Calculations on Ca₂P in R3̄m (-1.5% (0001) biaxial strain) with PBE+D3(BJ) yield a density of states N(E) averaged over approximately EF ± 0.2 eV of 0.626 states/eV per atom, a ⟨vF⟩ of 2.934 10⁵ m/s, a strain energy of 3.403 meV/atom and a mean in-plane stress σ∥ (positive = tensile) of -1.123 GPa.

Calculations on CaNi₃Ti₄O₁₂ in Im3̄ with PBE+U yield a volume of 10.5 A^3/atom.

Calculations on AlB₂P₃ in P3m1 (+1% axial strain along [0001] at fixed cross-section) with GLLB-SC yield a hole conductivity effective mass (directional harmonic mean) of 0.380 m0.

With PBE+D3(BJ), we obtain for KO₃Cl phase II in R3m a one-third of the trace of the high-frequency dielectric tensor of 2.448, a long-wavelength refractive index n∞ averaged over polarisation directions of 1.565 and a signed birefringence (nε − nω) of -0.124. In experiments on KO3Cl (P21/m), the size of the birefringence is 0.115 (at 589 nm). In experiments on KO3Cl (monoclinic, P21/m), the refractive index is 1.409 (at 589 nm, lower of two listed indices).

With r2SCAN, we obtain for TiNb₂CN₂ in P3m1 (cell parameters taken from HfNb₂CN₂) a mean distance to the closest neighbouring atom of 2.224 angstrom and a ⟨d⟩ from the Ti site to its 6 NNs of 2.221 angstrom.

With PBE, we obtain for BaPbZr₂O₆ in P4/mmm (-0.5% (001) biaxial strain) a strain energy of 0.816 meV/atom and a mean in-plane stress σ∥ (positive = tensile) of -1.671 GPa.

With PBE, we obtain for Cu₃Co in Fm3̄m (remark: not the ground state) a largest atomic spin magnetic moment of 1.461 μB, an intraband plasma frequency ωp (isotropic average) of 5.903 eV and an orientationally averaged ρλ figure of merit of 7.048 10⁻¹⁶ Ω m².

Calculations on Ni₁₂HgAl₃ in P4/mmm with PET-OMat-S (machine-learned potential) yield a formation energy per atom of -0.26 eV/atom.

With SCAN, we obtain for cubic perovskite BaMoO₃ a formation energy per atom of -2.63 eV/atom. In experiments on it, the formation enthalpy is -1228 kJ/mol (cubic perovskite, powder, 298.15 K, oxygen bomb calorimetry).

Calculations on anhydrous zinc sulfate (ZnSO₄) in F4̄3m with r2SCAN yield a calculated smallest direct gap of 4.927 eV.

With PBE, we obtain for LaCu₂InO₄ in C2/m (-1% (001) biaxial strain) a frequency of the lowest Γ-point optical mode (negative values denote imaginary frequencies) of 70.26 cm-1.

Calculations on L12-ordered Au₃Cu with PET-OMAD-S (machine-learned potential) yield a speed of sound (longitudinal, polycrystalline) of 3.414 km/s, a vt (polycrystal) of 1.410 km/s and a Debye temperature from elastic constants of 190.0 K.

With SevenNet-l3i5 (machine-learned potential), we obtain for Cd₃B₂Sn₃C₂ in P6̄m2 a volume of 18.2 A^3/atom.

With PBE, we obtain for MgZn₂O₃ in Cmc2₁ (-0.8% strain applied along the [010] axis) an a of 3.308 angstrom, a unit-cell edge length b of 16.90 angstrom, a c lattice constant of 5.276 angstrom, a crystal density of 4.572 g/cm3, a mean distance to the closest neighbouring atom of 1.992 angstrom and a minimum first-shell coordination distance d_min of Mg of 1.985 angstrom.

With SCAN, we obtain for VTiSi₂ in Pmmm (remark: doubtful: it includes the strain energy of another functional's geometry) a formation energy per atom of -0.41 eV/atom.

With PBEsol, we obtain for SrCoTeO2 in P4/mmm a total magnetic moment per atom of 0.00 μB per atom.

Calculations on zinc-blende BP in F-43m with PET-OMAD-S (machine-learned potential) yield an arithmetic mean of the Voigt and Reuss shear moduli of 133.7 GPa, a Young's modulus (Voigt–Reuss–Hill average) of 313.4 GPa, an elastic stiffness coefficient c11 of 300.2 GPa, an elastic stiffness coefficient c12 of 89.26 GPa, an elastic stiffness coefficient c44 of 156.6 GPa and a polycrystalline Poisson's ratio ν (Hill average) of 0.173. Experimentally, it has a shear modulus of 136 GPa, a Young's modulus of 324 GPa, a C11 of 315 GPa (293 K), a C12 of 100 GPa (zincblende, 298 K, Brillouin scattering), a C44 of 160 GPa (293 K) and a Poisson's ratio of 0.19.

With MACE-MPA-0 (machine-learned potential), we obtain for Sn₂Pb₇Si in R3m a compression modulus of 30 GPa.

With PET-MAD-S 1.6 (machine-learned potential), we obtain for InGaNAs in R3m a compression modulus of 89 GPa.

Calculations on Na2LiTe3 in Cmcm with PBEsol yield a density of states N(E) averaged over approximately EF ± 0.4 eV of 0.348 states/eV per atom.

With r2SCAN, we obtain for tetragonal tungstic oxide in P4/ncc (+2.4% (001) biaxial strain) an ε⊥ (normal to the (001) plane) of -0.872 %.

With PBEsol, we obtain for Nb₄TaVC₂N₄ in Cm a volume of 10.5 A^3/atom.

Calculations on VW₄N₅ in P6̄m2 (-2.25% (0001) biaxial strain) with PBE yield a volume of 9.8 A^3/atom.

Calculations on La2FeAlO6 in P4/mmm (at 10 GPa) with BLYP yield a calculated band-gap energy of 0.00 eV.